First-principles data

formula, symmetry, system, method, remark, result, lab value
Ag2GaAl2, #164, on the lattice of Pd2GaAl2, PBEsol, -, (ρλ)_c 14.37 10⁻¹⁶ Ω m², -
CsNaCdTe2, #119, -, PET-OMAD-S (machine-learned potential), -, Voigt–Reuss–Hill shear modulus 9.87 GPa; E_VRH 24.91 GPa; elastic constant C11 36.47 GPa; elastic constant C12 9.70 GPa; elastic constant C13 10.21 GPa; elastic constant C33 25.74 GPa, -
YZrTi2P2, #107, -, PBEsol+DMFT, -, largest local d moment surviving at long times in the paramagnet 0.234 Bohr magnetons; instantaneous d-shell moment (maximum over sites) 1.645 Bohr magnetons; quasiparticle mass renormalization 1.171, -
CaNi, P63/mmc, -, SevenNet-0 (machine-learned potential), -, lowest Γ-point phonon frequency excluding acoustic modes (imaginary reported as negative) 44.92 1/cm, -
SrAuGe3, #107, on the lattice of SrAuSn3, PBEsol, doubtful, phonon contribution to the basal-plane electrical resistivity at room temperature 69.28 μΩ·cm; ρ_ph(300 K) along c 520.7 μΩ·cm; dimensionless electron–phonon coupling λ_el-ph 2.084; mean free path of electrons at room temperature 1.882 nm, -
BeCd3Te2Se2, #35, -, Hartree-Fock+SOC, -, transverse sound velocity v_t of the polycrystalline aggregate 2.071 km s⁻¹; elastic Debye temperature θ_D 219.4 K, -
MgGeSe2, P-3m1, -, HLE17, -, electron effective mass 0.20 m_e, -
bcc SeF6, Im-3m, -, HSE06+D3, -, theoretical smallest valence-to-conduction band gap at the same k-point 7.027 eV, -
ordered PbSi0.5Ge1.5, #8, at 2 GPa, HSE06, -, mean atomic volume 27 Å³/atom, -
In2Ga3AsBi4, #160, -, MACE-MPA-0 (machine-learned potential), -, mean atomic volume 34 Å³/atom, -
Be2CdZn2S5, #160, +3% biaxial strain in the (11-20) plane, r2SCAN+D4, -, strain-induced change in total energy 15.93 meV/atom; mean in-plane stress σ_∥ (positive = tensile) 4.503 GPa, -
ordered CdS0.5Te0.5, #31, at 1.5 GPa, SCAN+rVV10, -, theoretical VBM–CBM gap 0.7 eV, -
In2Ga2P3Sb, #160, -, HSE06, doubtful: it includes the strain energy of another functional's geometry, heat of formation -0.3 eV per atom, -
PtPd2Zn, #47, -, r2SCAN, -, ρ 13.46 g/cc; average nearest-neighbor distance ⟨d_NN⟩ 2.743 Å; cell parameter a 3.876 Å; cell parameter along the b axis 3.881 Å; cell parameter along the c axis 3.882 Å; mean Zn-site bond distance (CN = 12) 2.743 Å, -
Ag2CdSnSe3S, #6, -, PBEsol, -, heat of formation -0.2 eV per atom, -
H2Sb2ZrO6, #164, -, SevenNet-l3i5+D3(BJ) (machine-learned potential), without LO-TO splitting, top zone-centre optical mode 1938 1/cm, -
NbRu2Ga, #225, on the lattice of VRu2Ga, HSE06, without LO-TO splitting, top zone-centre optical mode 294 1/cm, -
Sr4CdO5, #139, -, r2SCAN+D4, without LO-TO splitting, top zone-centre optical mode 528 1/cm, -
Sc2O2S, #164, -1.5% uniaxial strain along [0001], HSE06, -, theoretical smallest valence-to-conduction band gap at the same k-point 4.010 eV, -
ordered Ga0.75Al0.25N, #160, -, PBEsol, -, mean atomic volume 11 Å³/atom, -
CsRbLiRhBr6, #156, -1.5% biaxial strain in the (11-20) plane, PBEsol, -, mean atomic volume 29 Å³/atom, -
Mn2Fe2HfZrSi4, #21, +5.4% shear strain between [010] and [001], SOGGA, -, magnetization M 0.8 μ_B/atom, -
Ba2LaSbO6, #148, -, PBEsol, -, heat of formation -2.7 eV per atom, -
La2AuGe, Amm2, -, HISS, -, DOS near E_F (about ±0.2 eV) 0.594 states/eV per atom; ⟨v_F⟩ 3.330 10⁵ m/s, -
WCo4Al3, I4/mmm, -, r2SCAN, -, mean atomic volume 12 Å³/atom, -
HfZr5C3N3, #156, on the lattice of HfNb5C3N3, LDA, -, DOS near E_F (about ±0.4 eV) 0.244 states/eV per atom, -
AlPO4, P21, +1.2% biaxial strain in the (001) plane, HSE06, -, mean atomic volume 16 Å³/atom, unstrained AlPO4 (P3121): volume 12.89 Å³/atom (diffraction)
CdMg4S2Se3, #160, -, LDA, doubtful: it includes the strain energy of another functional's geometry, heat of formation -1.2 eV per atom, -
BaLuO6I, P312, "+3% biaxial strain in the (0001) plane, other dimensions held", HSE06, -, lowest Γ-point phonon frequency excluding acoustic modes (imaginary reported as negative) 75.76 1/cm, -
MoNi2Al, #123, on the lattice of MoRu2Al, r2SCAN, -, average nearest-neighbor distance ⟨d_NN⟩ 2.595 Å; mean Ni-site bond distance (CN = 14) 2.802 Å, -
Mg2CdTeO6, #146, -, r2SCAN-L, -, heat of formation -1.9 eV per atom, -
NbCoNiSi2, #22, -, PBEsol, -, ρ 7.053 g/cc; average nearest-neighbor distance ⟨d_NN⟩ 2.330 Å; mean Ni–neighbor distance (4 nearest neighbors) 2.221 Å; mean Co–neighbor distance (4 nearest neighbors) 2.221 Å, -